Calculated properties

Q: What does r²SCAN give for CaZn2N2 (P-3m1)?
A: The lattice thermal conductivity along the a axis at 300 K from the Boltzmann transport equation with r2SCAN is 10.35 W/m-K, the component of the lattice thermal conductivity tensor along b at 300 K (DFT-r2SCAN, BTE) is 10.35 W/m-K, the κ_L along c at 300 K (r2SCAN-BTE) is 8.15 W/m-K, the cutoff MFP giving half of the total lattice thermal conductivity at 300 K by the BTE with the r2SCAN meta-GGA is 45.7 nm, the κ_L (avg., isotopically pure, 300 K, r2SCAN-BTE) is 9.90 W/m-K and the proportion of heat-carrying phonon scattering due to four-phonon interactions in an r2SCAN BTE calculation at 300 K is 7.0 %.

Task: estimate the r²SCAN+rVV10 result for Hg2CdTe3 (Cc) (remark: without scattering by electrons).
Answer: lattice thermal conductivity along the a axis at 300 K from the Boltzmann transport equation with r2SCAN 0.54 W/m-K, component of the lattice thermal conductivity tensor along b at 300 K (DFT-r2SCAN, BTE) 0.47 W/m-K, κ_L along c at 300 K (r2SCAN-BTE) 0.56 W/m-K, κ_L (avg., isotopically pure, 300 K, r2SCAN-BTE) 0.53 W/m-K and κ_L along the highest-κ direction at 300 K (r2SCAN, BTE) 0.57 W/m-K

Q: What does r²SCAN give for Sr2Sc2Sn2O (I4/mmm) (remark: without scattering by electrons; metallic, and in good metals electrons carry most of the heat; the lattice part leaves out scattering by electrons, so may be too high)?
A: The lattice thermal conductivity along the a axis at 300 K from the Boltzmann transport equation with r2SCAN is 6.04 W/m-K, the component of the lattice thermal conductivity tensor along b at 300 K (DFT-r2SCAN, BTE) is 6.04 W/m-K, the κ_L along c at 300 K (r2SCAN-BTE) is 1.87 W/m-K, the κ_L (avg., isotopically pure, 300 K, r2SCAN-BTE) is 4.73 W/m-K and the κ_L along the highest-κ direction at 300 K (r2SCAN, BTE) is 6.04 W/m-K.

Q: What does r²SCAN give for CuGaSeS (I212121)?
A: The lattice thermal conductivity along the a axis at 300 K from the Boltzmann transport equation with r2SCAN is 6.92 W/m-K, the component of the lattice thermal conductivity tensor along b at 300 K (DFT-r2SCAN, BTE) is 7.28 W/m-K, the κ_L along c at 300 K (r2SCAN-BTE) is 7.13 W/m-K, the cutoff MFP giving half of the total lattice thermal conductivity at 300 K by the BTE with the r2SCAN meta-GGA is 170.3 nm, the κ_L (avg., isotopically pure, 300 K, r2SCAN-BTE) is 7.17 W/m-K and the proportion of heat-carrying phonon scattering due to four-phonon interactions in an r2SCAN BTE calculation at 300 K is 12.7 %.

Task: estimate the r²SCAN+rVV10 result for ZnMnAl4S8 (P-4) (remark: without scattering by spins).
Answer: lattice thermal conductivity along the a axis at 300 K from the Boltzmann transport equation with r2SCAN 10.17 W/m-K, component of the lattice thermal conductivity tensor along b at 300 K (DFT-r2SCAN, BTE) 10.17 W/m-K, κ_L along c at 300 K (r2SCAN-BTE) 11.12 W/m-K, κ_L (avg., isotopically pure, 300 K, r2SCAN-BTE) 10.69 W/m-K and κ_L along the highest-κ direction at 300 K (r2SCAN, BTE) 11.12 W/m-K

Q: What does r²SCAN+rVV10 give for Ca2TeCl2 (P-3m1)?
A: The lattice thermal conductivity along the a axis at 300 K from the Boltzmann transport equation with r2SCAN is 2.00 W/m-K, the component of the lattice thermal conductivity tensor along b at 300 K (DFT-r2SCAN, BTE) is 2.00 W/m-K, the κ_L along c at 300 K (r2SCAN-BTE) is 2.25 W/m-K, the cutoff MFP giving half of the total lattice thermal conductivity at 300 K by the BTE with the r2SCAN meta-GGA is 10.4 nm, the κ_L (avg., isotopically pure, 300 K, r2SCAN-BTE) is 2.10 W/m-K and the proportion of heat-carrying phonon scattering due to four-phonon interactions in an r2SCAN BTE calculation at 300 K is 13.0 %.

Task: estimate the r²SCAN result for β-ZnP2 (P21/c).
Answer: lattice thermal conductivity along the a axis at 300 K from the Boltzmann transport equation with r2SCAN 17.90 W/m-K, component of the lattice thermal conductivity tensor along b at 300 K (DFT-r2SCAN, BTE) 17.19 W/m-K, κ_L along c at 300 K (r2SCAN-BTE) 20.43 W/m-K, cutoff MFP giving half of the total lattice thermal conductivity at 300 K by the BTE with the r2SCAN meta-GGA 359.4 nm, κ_L (avg., isotopically pure, 300 K, r2SCAN-BTE) 19.00 W/m-K and proportion of heat-carrying phonon scattering due to four-phonon interactions in an r2SCAN BTE calculation at 300 K 5.0 %
In experiments on ZnP2 (P41212), the thermal conductivity is 14 W/(m K) (single crystal, 300 K).

Task: estimate the r²SCAN+rVV10 result for Ga4GeSb2Te (I-42m).
Answer: lattice thermal conductivity along the a axis at 300 K from the Boltzmann transport equation with r2SCAN 14.04 W/m-K, component of the lattice thermal conductivity tensor along b at 300 K (DFT-r2SCAN, BTE) 14.04 W/m-K, κ_L along c at 300 K (r2SCAN-BTE) 12.35 W/m-K, cutoff MFP giving half of the total lattice thermal conductivity at 300 K by the BTE with the r2SCAN meta-GGA 127.2 nm, κ_L (avg., isotopically pure, 300 K, r2SCAN-BTE) 13.77 W/m-K and proportion of heat-carrying phonon scattering due to four-phonon interactions in an r2SCAN BTE calculation at 300 K 11.3 %

Q: What does r²SCAN give for Ca9Sn3O2 (P-3m1)?
A: The lattice thermal conductivity along the a axis at 300 K from the Boltzmann transport equation with r2SCAN is 4.35 W/m-K, the component of the lattice thermal conductivity tensor along b at 300 K (DFT-r2SCAN, BTE) is 4.35 W/m-K, the κ_L along c at 300 K (r2SCAN-BTE) is 4.00 W/m-K, the cutoff MFP giving half of the total lattice thermal conductivity at 300 K by the BTE with the r2SCAN meta-GGA is 14.0 nm, the κ_L (avg., isotopically pure, 300 K, r2SCAN-BTE) is 4.30 W/m-K and the proportion of heat-carrying phonon scattering due to four-phonon interactions in an r2SCAN BTE calculation at 300 K is 12.3 %.

Q: What does r²SCAN give for Zn2Ge3O8 (P4332)?
A: The lattice thermal conductivity along the a axis at 300 K from the Boltzmann transport equation with r2SCAN is 10.96 W/m-K, the component of the lattice thermal conductivity tensor along b at 300 K (DFT-r2SCAN, BTE) is 10.96 W/m-K, the κ_L along c at 300 K (r2SCAN-BTE) is 10.96 W/m-K, the cutoff MFP giving half of the total lattice thermal conductivity at 300 K by the BTE with the r2SCAN meta-GGA is 145.6 nm, the κ_L (avg., isotopically pure, 300 K, r2SCAN-BTE) is 11.09 W/m-K and the proportion of heat-carrying phonon scattering due to four-phonon interactions in an r2SCAN BTE calculation at 300 K is 3.1 %.

Task: estimate the r²SCAN+rVV10 result for KLuZnTe3 (Cmcm).
Answer: lattice thermal conductivity along the a axis at 300 K from the Boltzmann transport equation with r2SCAN 2.36 W/m-K, component of the lattice thermal conductivity tensor along b at 300 K (DFT-r2SCAN, BTE) 0.45 W/m-K, κ_L along c at 300 K (r2SCAN-BTE) 1.41 W/m-K, cutoff MFP giving half of the total lattice thermal conductivity at 300 K by the BTE with the r2SCAN meta-GGA 17.1 nm, κ_L (avg., isotopically pure, 300 K, r2SCAN-BTE) 1.42 W/m-K and proportion of heat-carrying phonon scattering due to four-phonon interactions in an r2SCAN BTE calculation at 300 K 11.3 %

Task: estimate the r²SCAN result for CdGaPS (R3m).
Answer: lattice thermal conductivity along the a axis at 300 K from the Boltzmann transport equation with r2SCAN 20.64 W/m-K, component of the lattice thermal conductivity tensor along b at 300 K (DFT-r2SCAN, BTE) 20.64 W/m-K, κ_L along c at 300 K (r2SCAN-BTE) 15.91 W/m-K, cutoff MFP giving half of the total lattice thermal conductivity at 300 K by the BTE with the r2SCAN meta-GGA 124.7 nm, κ_L (avg., isotopically pure, 300 K, r2SCAN-BTE) 20.10 W/m-K and proportion of heat-carrying phonon scattering due to four-phonon interactions in an r2SCAN BTE calculation at 300 K 16.0 %

Task: estimate the r²SCAN result for GaAl3P4 (P-43m).
Answer: lattice thermal conductivity along the a axis at 300 K from the Boltzmann transport equation with r2SCAN 48.99 W/m-K, component of the lattice thermal conductivity tensor along b at 300 K (DFT-r2SCAN, BTE) 48.99 W/m-K, κ_L along c at 300 K (r2SCAN-BTE) 48.99 W/m-K, cutoff MFP giving half of the total lattice thermal conductivity at 300 K by the BTE with the r2SCAN meta-GGA 226.9 nm, κ_L (avg., isotopically pure, 300 K, r2SCAN-BTE) 50.29 W/m-K and proportion of heat-carrying phonon scattering due to four-phonon interactions in an r2SCAN BTE calculation at 300 K 6.0 %

Q: What does r²SCAN+rVV10 give for Cu2In2Se3S (C2)?
A: The lattice thermal conductivity along the a axis at 300 K from the Boltzmann transport equation with r2SCAN is 7.34 W/m-K, the component of the lattice thermal conductivity tensor along b at 300 K (DFT-r2SCAN, BTE) is 6.78 W/m-K, the κ_L along c at 300 K (r2SCAN-BTE) is 6.94 W/m-K, the cutoff MFP giving half of the total lattice thermal conductivity at 300 K by the BTE with the r2SCAN meta-GGA is 245.7 nm, the κ_L (avg., isotopically pure, 300 K, r2SCAN-BTE) is 7.05 W/m-K and the proportion of heat-carrying phonon scattering due to four-phonon interactions in an r2SCAN BTE calculation at 300 K is 18.7 %.

Q: What does r²SCAN+rVV10 give for spinel ZnSc2Se4?
A: The lattice thermal conductivity along the a axis at 300 K from the Boltzmann transport equation with r2SCAN is 6.81 W/m-K, the component of the lattice thermal conductivity tensor along b at 300 K (DFT-r2SCAN, BTE) is 6.81 W/m-K, the κ_L along c at 300 K (r2SCAN-BTE) is 6.81 W/m-K, the cutoff MFP giving half of the total lattice thermal conductivity at 300 K by the BTE with the r2SCAN meta-GGA is 95.0 nm, the κ_L (avg., isotopically pure, 300 K, r2SCAN-BTE) is 6.94 W/m-K and the proportion of heat-carrying phonon scattering due to four-phonon interactions in an r2SCAN BTE calculation at 300 K is 7.8 %.

Task: estimate the r²SCAN+rVV10 result for ScSbS3 (P21/m).
Answer: lattice thermal conductivity along the a axis at 300 K from the Boltzmann transport equation with r2SCAN 5.61 W/m-K, component of the lattice thermal conductivity tensor along b at 300 K (DFT-r2SCAN, BTE) 8.73 W/m-K, κ_L along c at 300 K (r2SCAN-BTE) 1.31 W/m-K, cutoff MFP giving half of the total lattice thermal conductivity at 300 K by the BTE with the r2SCAN meta-GGA 64.7 nm, κ_L (avg., isotopically pure, 300 K, r2SCAN-BTE) 5.23 W/m-K and proportion of heat-carrying phonon scattering due to four-phonon interactions in an r2SCAN BTE calculation at 300 K 4.1 %

Q: What does r²SCAN+rVV10 give for Ba2MnS3 (Pnma) (remark: without scattering by spins)?
A: The lattice thermal conductivity along the a axis at 300 K from the Boltzmann transport equation with r2SCAN is 2.20 W/m-K, the component of the lattice thermal conductivity tensor along b at 300 K (DFT-r2SCAN, BTE) is 3.33 W/m-K, the κ_L along c at 300 K (r2SCAN-BTE) is 1.90 W/m-K, the κ_L (avg., isotopically pure, 300 K, r2SCAN-BTE) is 2.49 W/m-K and the κ_L along the highest-κ direction at 300 K (r2SCAN, BTE) is 3.33 W/m-K.

Q: What does r²SCAN+rVV10 give for Ba2ZnSe3 (Pnma)?
A: The lattice thermal conductivity along the a axis at 300 K from the Boltzmann transport equation with r2SCAN is 1.20 W/m-K, the component of the lattice thermal conductivity tensor along b at 300 K (DFT-r2SCAN, BTE) is 2.15 W/m-K, the κ_L along c at 300 K (r2SCAN-BTE) is 1.22 W/m-K, the cutoff MFP giving half of the total lattice thermal conductivity at 300 K by the BTE with the r2SCAN meta-GGA is 22.5 nm, the κ_L (avg., isotopically pure, 300 K, r2SCAN-BTE) is 1.54 W/m-K and the proportion of heat-carrying phonon scattering due to four-phonon interactions in an r2SCAN BTE calculation at 300 K is 6.2 %.

Q: What does r²SCAN give for Rb2Zn3S4 (Ibam)?
A: The lattice thermal conductivity along the a axis at 300 K from the Boltzmann transport equation with r2SCAN is 1.80 W/m-K, the component of the lattice thermal conductivity tensor along b at 300 K (DFT-r2SCAN, BTE) is 1.57 W/m-K, the κ_L along c at 300 K (r2SCAN-BTE) is 1.06 W/m-K, the cutoff MFP giving half of the total lattice thermal conductivity at 300 K by the BTE with the r2SCAN meta-GGA is 15.3 nm, the κ_L (avg., isotopically pure, 300 K, r2SCAN-BTE) is 1.49 W/m-K and the proportion of heat-carrying phonon scattering due to four-phonon interactions in an r2SCAN BTE calculation at 300 K is 14.5 %.

Q: What does r²SCAN give for Y9Ga5S21 (R3)?
A: The lattice thermal conductivity along the a axis at 300 K from the Boltzmann transport equation with r2SCAN is 0.59 W/m-K, the component of the lattice thermal conductivity tensor along b at 300 K (DFT-r2SCAN, BTE) is 0.59 W/m-K, the κ_L along c at 300 K (r2SCAN-BTE) is 0.59 W/m-K, the cutoff MFP giving half of the total lattice thermal conductivity at 300 K by the BTE with the r2SCAN meta-GGA is 14.5 nm, the κ_L (avg., isotopically pure, 300 K, r2SCAN-BTE) is 0.59 W/m-K and the proportion of heat-carrying phonon scattering due to four-phonon interactions in an r2SCAN BTE calculation at 300 K is 17.8 %.

Q: What does r²SCAN give for Sm3GaO6 (Cmc21)?
A: The lattice thermal conductivity along the a axis at 300 K from the Boltzmann transport equation with r2SCAN is 4.90 W/m-K, the component of the lattice thermal conductivity tensor along b at 300 K (DFT-r2SCAN, BTE) is 4.21 W/m-K, the κ_L along c at 300 K (r2SCAN-BTE) is 6.23 W/m-K, the cutoff MFP giving half of the total lattice thermal conductivity at 300 K by the BTE with the r2SCAN meta-GGA is 66.4 nm, the κ_L (avg., isotopically pure, 300 K, r2SCAN-BTE) is 5.16 W/m-K and the proportion of heat-carrying phonon scattering due to four-phonon interactions in an r2SCAN BTE calculation at 300 K is 5.2 %.

Task: estimate the r²SCAN+rVV10 result for InGaS3 (Cmc21).
Answer: lattice thermal conductivity along the a axis at 300 K from the Boltzmann transport equation with r2SCAN 8.21 W/m-K, component of the lattice thermal conductivity tensor along b at 300 K (DFT-r2SCAN, BTE) 1.43 W/m-K, κ_L along c at 300 K (r2SCAN-BTE) 7.13 W/m-K, cutoff MFP giving half of the total lattice thermal conductivity at 300 K by the BTE with the r2SCAN meta-GGA 110.8 nm, κ_L (avg., isotopically pure, 300 K, r2SCAN-BTE) 5.61 W/m-K and proportion of heat-carrying phonon scattering due to four-phonon interactions in an r2SCAN BTE calculation at 300 K 5.0 %

Task: estimate the r²SCAN result for Cu2Ga2Se3S (C2).
Answer: lattice thermal conductivity along the a axis at 300 K from the Boltzmann transport equation with r2SCAN 7.38 W/m-K, component of the lattice thermal conductivity tensor along b at 300 K (DFT-r2SCAN, BTE) 6.89 W/m-K, κ_L along c at 300 K (r2SCAN-BTE) 6.77 W/m-K, cutoff MFP giving half of the total lattice thermal conductivity at 300 K by the BTE with the r2SCAN meta-GGA 177.1 nm, κ_L (avg., isotopically pure, 300 K, r2SCAN-BTE) 7.11 W/m-K and proportion of heat-carrying phonon scattering due to four-phonon interactions in an r2SCAN BTE calculation at 300 K 12.0 %

Task: estimate the r²SCAN result for CuGa2AsTe2 (I-4m2).
Answer: lattice thermal conductivity along the a axis at 300 K from the Boltzmann transport equation with r2SCAN 15.33 W/m-K, component of the lattice thermal conductivity tensor along b at 300 K (DFT-r2SCAN, BTE) 15.33 W/m-K, κ_L along c at 300 K (r2SCAN-BTE) 9.12 W/m-K, cutoff MFP giving half of the total lattice thermal conductivity at 300 K by the BTE with the r2SCAN meta-GGA 113.3 nm, κ_L (avg., isotopically pure, 300 K, r2SCAN-BTE) 13.65 W/m-K and proportion of heat-carrying phonon scattering due to four-phonon interactions in an r2SCAN BTE calculation at 300 K 13.4 %

Task: estimate the r²SCAN result for Ba2CePtO6 (Fm-3m).
Answer: lattice thermal conductivity along the a axis at 300 K from the Boltzmann transport equation with r2SCAN 5.76 W/m-K, component of the lattice thermal conductivity tensor along b at 300 K (DFT-r2SCAN, BTE) 5.76 W/m-K, κ_L along c at 300 K (r2SCAN-BTE) 5.76 W/m-K, cutoff MFP giving half of the total lattice thermal conductivity at 300 K by the BTE with the r2SCAN meta-GGA 9.3 nm, κ_L (avg., isotopically pure, 300 K, r2SCAN-BTE) 5.80 W/m-K and proportion of heat-carrying phonon scattering due to four-phonon interactions in an r2SCAN BTE calculation at 300 K 16.5 %

Q: What does r²SCAN give for CdCo2O4 (Fd-3m)?
A: The lattice thermal conductivity along the a axis at 300 K from the Boltzmann transport equation with r2SCAN is 20.42 W/m-K, the component of the lattice thermal conductivity tensor along b at 300 K (DFT-r2SCAN, BTE) is 20.42 W/m-K, the κ_L along c at 300 K (r2SCAN-BTE) is 20.42 W/m-K, the cutoff MFP giving half of the total lattice thermal conductivity at 300 K by the BTE with the r2SCAN meta-GGA is 60.8 nm, the κ_L (avg., isotopically pure, 300 K, r2SCAN-BTE) is 20.82 W/m-K and the proportion of heat-carrying phonon scattering due to four-phonon interactions in an r2SCAN BTE calculation at 300 K is 2.8 %.

Q: What does r²SCAN+rVV10 give for BaLaSmCuO5 (Cmmm) (remark: without scattering by spins)?
A: The lattice thermal conductivity along the a axis at 300 K from the Boltzmann transport equation with r2SCAN is 3.49 W/m-K, the component of the lattice thermal conductivity tensor along b at 300 K (DFT-r2SCAN, BTE) is 3.22 W/m-K, the κ_L along c at 300 K (r2SCAN-BTE) is 4.02 W/m-K, the κ_L (avg., isotopically pure, 300 K, r2SCAN-BTE) is 3.60 W/m-K and the κ_L along the highest-κ direction at 300 K (r2SCAN, BTE) is 4.02 W/m-K.

Task: estimate the r²SCAN result for hexagonal Li2O2 (P63/mmc).
Answer: lattice thermal conductivity along the a axis at 300 K from the Boltzmann transport equation with r2SCAN 7.33 W/m-K, component of the lattice thermal conductivity tensor along b at 300 K (DFT-r2SCAN, BTE) 7.33 W/m-K, κ_L along c at 300 K (r2SCAN-BTE) 5.67 W/m-K, cutoff MFP giving half of the total lattice thermal conductivity at 300 K by the BTE with the r2SCAN meta-GGA 6.5 nm, κ_L (avg., isotopically pure, 300 K, r2SCAN-BTE) 6.85 W/m-K and proportion of heat-carrying phonon scattering due to four-phonon interactions in an r2SCAN BTE calculation at 300 K 17.9 %

Q: What does r²SCAN give for In2S3 (R-3c)?
A: The lattice thermal conductivity along the a axis at 300 K from the Boltzmann transport equation with r2SCAN is 3.51 W/m-K, the component of the lattice thermal conductivity tensor along b at 300 K (DFT-r2SCAN, BTE) is 3.51 W/m-K, the κ_L along c at 300 K (r2SCAN-BTE) is 4.41 W/m-K, the cutoff MFP giving half of the total lattice thermal conductivity at 300 K by the BTE with the r2SCAN meta-GGA is 59.3 nm, the κ_L (avg., isotopically pure, 300 K, r2SCAN-BTE) is 3.82 W/m-K and the proportion of heat-carrying phonon scattering due to four-phonon interactions in an r2SCAN BTE calculation at 300 K is 8.0 %.

Task: estimate the r²SCAN+rVV10 result for Ga2GeS (I-42d).
Answer: lattice thermal conductivity along the a axis at 300 K from the Boltzmann transport equation with r2SCAN 10.92 W/m-K, component of the lattice thermal conductivity tensor along b at 300 K (DFT-r2SCAN, BTE) 10.92 W/m-K, κ_L along c at 300 K (r2SCAN-BTE) 10.80 W/m-K, cutoff MFP giving half of the total lattice thermal conductivity at 300 K by the BTE with the r2SCAN meta-GGA 121.1 nm, κ_L (avg., isotopically pure, 300 K, r2SCAN-BTE) 11.12 W/m-K and proportion of heat-carrying phonon scattering due to four-phonon interactions in an r2SCAN BTE calculation at 300 K 8.4 %

Q: What does r²SCAN+rVV10 give for InSbTe2 (R3m) (remark: without scattering by electrons)?
A: The lattice thermal conductivity along the a axis at 300 K from the Boltzmann transport equation with r2SCAN is 0.77 W/m-K, the component of the lattice thermal conductivity tensor along b at 300 K (DFT-r2SCAN, BTE) is 0.77 W/m-K, the κ_L along c at 300 K (r2SCAN-BTE) is 0.39 W/m-K, the κ_L (avg., isotopically pure, 300 K, r2SCAN-BTE) is 0.65 W/m-K and the κ_L along the highest-κ direction at 300 K (r2SCAN, BTE) is 0.77 W/m-K.

Task: estimate the r²SCAN+rVV10 result for ullmannite-type IrSbSe.
Answer: lattice thermal conductivity along the a axis at 300 K from the Boltzmann transport equation with r2SCAN 18.06 W/m-K, component of the lattice thermal conductivity tensor along b at 300 K (DFT-r2SCAN, BTE) 18.06 W/m-K, κ_L along c at 300 K (r2SCAN-BTE) 18.06 W/m-K, cutoff MFP giving half of the total lattice thermal conductivity at 300 K by the BTE with the r2SCAN meta-GGA 144.4 nm, κ_L (avg., isotopically pure, 300 K, r2SCAN-BTE) 18.46 W/m-K and proportion of heat-carrying phonon scattering due to four-phonon interactions in an r2SCAN BTE calculation at 300 K 1.9 %